First-principles data

Crystal & Symmetry & measured & Theory & Density of electronic states g(E) within roughly 0.4 eV on either side of the Fermi level [states/eV per atom] & Spin polarization P close to the Fermi level [%] & Largest normal-mode wavenumber at the simulation cell's Brillouin-zone center [cm-1] & Highest spin moment of any atom [μ_B] \\
\hline
TiAlCo2 & P4/mmm & TiAlCo2 (Fm-3m): ordered moment 0.35 μB (for Co) & DFT-r2SCAN & 0.319 & 84.50 & 364.8 & 0.884 \\